K3Sb(NO3)3F3 (Cmc21): calculated and measured properties

Volume. Calculations give 15 Å³/atom with r²SCAN. Measurements give 15.19 Å³/atom (diffraction).